## Cs2NaBiCl6 (Fm-3m), Br substituting for Cl, 1 in 18
WC results
calculated maximum bandgap in the neighbourhood of the Fermi energy: 3.565 eV
calculated gap between the highest occupied and lowest unoccupied levels: 3.565 eV
measured: undoped Cs2NaBiCl6 (Fm-3m): optical gap 3.42 eV (UV-vis absorption)

## BaSrSiO₄ (P2₁/m)
HSE results
calculated maximum bandgap in the neighbourhood of the Fermi energy: 6.317 eV
calculated gap between the highest occupied and lowest unoccupied levels: 6.317 eV

## Sc₅Al₃N₈ (scandium aluminum nitride) (P2/m)
DFT-LDA results
calculated maximum bandgap in the neighbourhood of the Fermi energy: 0.260 eV
calculated gap between the highest occupied and lowest unoccupied levels: 0.260 eV

## KTlCl2 (P4/mmm), Sr substituting for K, 1 in 8
GGA-PBEsol results
calculated maximum bandgap in the neighbourhood of the Fermi energy: 1.955 eV
calculated gap between the highest occupied and lowest unoccupied levels: 0.000 eV

## CsGaS3 (P21/c), neutral S vacancy (site 2 of 3), 40-atom cell
HSE results
calculated maximum bandgap in the neighbourhood of the Fermi energy: 3.681 eV
calculated gap between the highest occupied and lowest unoccupied levels: 3.681 eV
measured: undoped CsGaS3 (P21/c): band gap 2.78 eV (powder, optical absorption edge)

## chalcopyrite ZnSnAs₂, calcium atom occupying a zinc lattice site, 1/8 substitution
HISS results
calculated maximum bandgap in the neighbourhood of the Fermi energy: 1.079 eV
calculated gap between the highest occupied and lowest unoccupied levels: 1.079 eV
measured: undoped ZnSnAs2 (I-42d): band gap 0.7 eV (polycrystal, thermal gap from Arrhenius slope of high-temperature conductivity)

## Na₂Mn₃Cl₈ (sodium manganese chloride) (R-3m), bromine atom occupying a chlorine lattice site (3-fold site), 1/16 substitution
r²SCAN results
calculated maximum bandgap in the neighbourhood of the Fermi energy: 3.043 eV
calculated gap between the highest occupied and lowest unoccupied levels: 3.043 eV

## P₂S₇ (P-1), neutral phosphorus-site vacancy (site 1 of 2), supercell of 36 atoms
r²SCAN+D4 results
remark: doubtful
calculated maximum bandgap in the neighbourhood of the Fermi energy: 0.890 eV

## SiSn (Pm)
HSE results
calculated maximum bandgap in the neighbourhood of the Fermi energy: 0.265 eV
calculated gap between the highest occupied and lowest unoccupied levels: 0.265 eV

## YSc4AlN6 (P2/m), neutral Sc vacancy (site 2 of 2), 24-atom cell
r²SCAN results
remark: doubtful: the moment doesn't fit the electron count, so bands are partly filled on this k-mesh
calculated maximum bandgap in the neighbourhood of the Fermi energy: 0.426 eV
calculated gap between the highest occupied and lowest unoccupied levels: 0.000 eV

## hexagonal perovskite Ba₅Nb₄O₁₅
DD-r²SCANH results
calculated maximum bandgap in the neighbourhood of the Fermi energy: 4.918 eV
calculated gap between the highest occupied and lowest unoccupied levels: 4.918 eV
measured: band gap 3.85 eV (layered perovskite)

## Ge₂SeTe (R3m)
HSE results
calculated maximum bandgap in the neighbourhood of the Fermi energy: 0.781 eV
calculated gap between the highest occupied and lowest unoccupied levels: 0.781 eV